Q: What does LDA give for Ti2CTe2 (space group I4/mmm)?
A: The V/N is 21.1 Å³ per atom.

Q: What does PW91 give for SrZnF4 (space group P4/mmm)?
A: The V/N is 13.6 Å³ per atom.
Experimentally, SrZnF4 (I41/a) has a volume of 14.42 Å³/atom (diffraction).

Q: What does PET-MAD-S 1.6 (machine-learned potential) give for SiGe (space group No. 166)?
A: The V/N is 21.4 Å³ per atom.

Task: estimate the GGA-PBE result for Ruddlesden–Popper Li2SrNb2O7 (space group No. 139) (ε_biax = -2% in the (001) plane).
Answer: V/N 11.9 Å³ per atom
Measurements on unstrained Li2SrNb2O7 (I4/mmm) find a volume of 11.76 Å³/atom (diffraction).

Q: What does GGA-PBE give for MgHgH3F (space group No. 38)?
A: The V/N is 12.6 Å³ per atom.

Task: estimate the PBE+D3(BJ) result for NaCl-type rubidium iodide.
Answer: V/N 49.0 Å³ per atom
When RbI (Fm-3m) is measured, the volume is 49.47 Å³/atom (diffraction).

Q: What does rev-vdW-DF2 give for rock-salt HfC (space group Fm-3m)?
A: The V/N is 12.4 Å³ per atom.

Q: What does r²SCAN give for InGa5N6 (space group P3m1) (+1.5% biaxial strain in the (0001) plane)?
A: The V/N is 12.4 Å³ per atom.

Task: estimate the r²SCAN result for Ru2AsTe (space group No. 25).
Answer: V/N 18.1 Å³ per atom

Task: estimate the GGA-PBE result for Li3In (space group No. 225) (+1.5% [110] uniaxial strain).
Answer: V/N 18.5 Å³ per atom

Q: What does GGA-PBE give for strontium chromium rhenium oxide (space group No. 225) (ε_biax = -3% in the (111) plane) (remark: doubtful)?
A: The V/N is 11.8 Å³ per atom.

Task: estimate the SCAN result for magnesium tin nitride (space group No. 160) (pressurized to 5 GPa).
Answer: V/N 13.5 Å³ per atom

Q: What does GGA-PBEsol give for Hf2ZrTiO8 (space group P-4m2)?
A: The V/N is 10.6 Å³ per atom.

Task: estimate the MS2 result for cubic zirconium monocarbide.
Answer: V/N 12.9 Å³ per atom
As measured, it has a volume of 12.98 Å³/atom (298 K, diffraction).

Q: What does PET-MAD-S 1.6 (machine-learned potential) give for PtCuAl4 (space group No. 65) (pressurized to 6 GPa)?
A: The V/N is 15.9 Å³ per atom.

Q: What does GGA-PBEsol give for KMgBi (space group No. 129)?
A: The V/N is 32.9 Å³ per atom.